Calculated properties

In experiments on AuCu3 (Pm-3m), the volume is 13.08 Å³/atom (diffraction).
Q: What does r2SCAN meta-GGA give for L12 AuCu3 in Pm-3m?
A: The volume is 13.0 Å³/atom.

Q: What does PET-OMat-S (machine-learned potential) give for Mn substituting for Ta in C15 TaV2 in Fd-3m (1 in 8)?
A: The substitution energy is 1.05 eV.

Task: estimate the BEEF-vdW result for Mn substituting for Ni in FeNiSe4 in C2/m (1 in 6).
Answer: density of states within about 0.4 eV of the Fermi level 0.729 states/eV per atom, spin polarisation near the Fermi level -41.64 %, net spin moment of the cell 11.54 μB and largest spin moment on one atom 2.867 μB

Q: What does r2SCAN meta-GGA give for the neutral V_Pd defect (site 1 of 4) in ZrPd₉Sb₂ in P4/mmm, tetragonal (supercell size: 24 atoms, reference: pure elements)?
A: The defect formation energy is 2.07 eV.